Computed values

| Compound | Space group | Case | Functional | Remark | Result | experimental value |
|---|---|---|---|---|---|---|
| BaSrIn2Sn2 | P63/mmc | - | r²SCAN | - | bulk elastic modulus 35 GPa | - |
| Sn$_3$Cs$_4$I$_2$Br$_{10}$ | C2/m, no. 12 | - | r²SCAN+rVV10 | - | atomic volume 38.2 A^3/atom | - |
| In$_2$ZnBr$_4$ | P2$_1$, no. 4 | - | GGA-PBE | - | crystal density 3.82 g/cc; energy relative to the most stable decomposition products -9 meV/atom; atomization energy per atom 2.40 eV/atom | - |
| Pd$_2$Mn$_3$LiSb$_3$ | I-4m2, no. 119 | - | GGA-PBE | - | largest atomic magnetic moment 4.03 μ_B; μ$_{0M}$ 0.84 T; modulus of the electron spin polarization P(E$_F$) 44 %; lowest energy among non-FM spin configurations, referenced to FM 32 meV per magnetic atom | - |
| HgCsCl$_3$ | P3$_1$21, no. 152 | - | r²SCAN+rVV10 | - | magnetic moment per atom 0.00 μB per atom | - |
| BaLaAuTe3 | Cmcm | - | r²SCAN+rVV10 | - | modulus of rigidity 16 GPa; Young's modulus (Y) 41 GPa | - |
| VSe4 | C2/c | - | r²SCAN+rVV10 | - | magnetic moment per atom 0.20 μB per atom | - |
| Bi$_2$O$_5$Se | Cc, no. 9 | gap: HSE06, wavelength: 589, thickness: 500 | r²SCAN+rVV10 with independent particles and HSE06's gap, where absorption reaches 1 per μm | by direct transitions alone, 0.13 eV above the indirect gap | photon energy at α = 1 × 10⁴ cm⁻¹ 4.23 eV | - |
| MnCrO4 | Cmmm | - | r²SCAN+U | - | modulus of rigidity 114 GPa; Young's modulus (Y) 295 GPa | - |
| Co$_2$Sc$_3$Si$_3$ | Cmcm, no. 63 | - | PBEsol+DMFT at 600 K with a fixed double counting, paramagnetic | - | DMFT bandgap E$_g$ in the PM phase 0.0 eV; effective mass enhancement from dynamical mean-field theory 1.2; DMFT-calculated electronic heat capacity coefficient per f.u. 16.2 mJ/(mol K²); largest equal-time local moment ⟨m_z²⟩^(1/2) from dynamical mean-field theory (DMFT) 1.39 μ_B; largest long-time local moment (z component, paramagnetic DMFT) 0.2 μ_B | - |
| LiScSi2O6 | P21/c | - | r²SCAN | - | high-frequency dielectric constant ε$_∞$ (r2SCAN) 2.98 | - |
| LiBaVO4 | I-4 | - | HSE | - | calculated E$_g$^dir 5.65 eV | - |
| IrPbCa$_2$O$_6$ | P2$_1$, no. 4 | - | HSE | - | magnetic moment per atom 0.00 μB per atom | - |
| BiAu$_2$Cs$_5$ | C2/m, no. 12 | - | GGA-PBE | - | crystal density 4.00 g/cc; energy relative to the most stable decomposition products 19 meV/atom; atomization energy per atom 1.84 eV/atom | - |
| PaCa$_2$Si$_6$ | P-3m1, no. 164 | - | GGA-PBEsol | - | calculated electronic band gap 0.00 eV | - |
| In$_3$ZnLiP$_4$ | P-4m2, no. 115 | - | r²SCAN | - | atomic volume 22.3 A^3/atom | - |
| CsCl-type LaZn | Pm-3m | - | r²SCAN | - | crystal density 6.42 g/cc; energy relative to the most stable decomposition products -8 meV/atom; atomization energy per atom 3.03 eV/atom; DOS at the Fermi level 0.98 per eV per atom | - |
| CrAs2O7 | P1 | - | DFT-LDA | - | TD-DFT reflectivity R at λ = 58.4 nm 10.9 %; TD-DFT reflectivity R at λ = 30.4 nm 0.59 %; inverse absorption coefficient α⁻¹ at 58.4 nm from time-dependent density functional theory 7.2 nm; inverse absorption coefficient α⁻¹ at 30.4 nm from time-dependent density functional theory 21.7 nm | - |
| In$_2$MgS$_2$ | P-3m1, no. 164 | - | r²SCAN+rVV10 | - | magnetic moment per atom 0.00 μB per atom | - |
| HfPdSe$_2$ | P-3m1, no. 164 | - | HSEsol | - | atomic volume 19.1 A^3/atom | - |
| KAgO | Cmcm | - | r²SCAN | - | calculated E$_g$^dir 1.68 eV | - |
| WCoN$_2$ | P6$_3$/mmc, no. 194 | - | r²SCAN | - | formation enthalpy -0.35 eV/atom | - |
| IrCaLi | F-43m, no. 216 | - | HSE | - | calculated electronic band gap 0.60 eV | - |
| gadolinium(III) chloride | Cmcm, no. 63 | - | HSE | - | calculated electronic band gap 4.72 eV | - |
| CuUP$_2$ | I4/mmm, no. 139 | - | GGA-PBE | - | magnetic moment per atom 0.47 μB per atom | net moment 0.245 μB/atom (by magnetic measurements, on a single crystal) |
| ArCsZnCl$_3$ | P2$_1$, no. 4 | - | r²SCAN | - | crystal density 3.02 g/cc; energy relative to the most stable decomposition products 4 meV/atom; atomization energy per atom 2.50 eV/atom | - |
| NiCoMnZr | F-43m, no. 216 | - | r²SCAN | - | formation enthalpy -0.31 eV/atom | - |
| B5PS4 | P3m1 | - | HSE | - | calculated E$_g$^dir 3.44 eV; crystal density 2.38 g/cc | - |
| VTiFe$_2$O$_6$ | P1, no. 1 | - | r²SCAN+U | - | formation enthalpy -2.34 eV/atom | - |
| TiMnLiO$_4$ | C2/m, no. 12 | - | r²SCAN+U | - | atomic volume 10.7 A^3/atom | - |
| Al$_5$Na$_3$P$_6$ | P31m, no. 157 | - | HSE06, on the structure from r²SCAN+rVV10, of the electrons alone, at long wavelengths | - | refractive index from the HSE06 hybrid functional 2.550; birefringence at the HSE06 level 0.300 | - |
| Mg2TeO5 | C2/c | - | r²SCAN | - | formation enthalpy -2.12 eV/atom | - |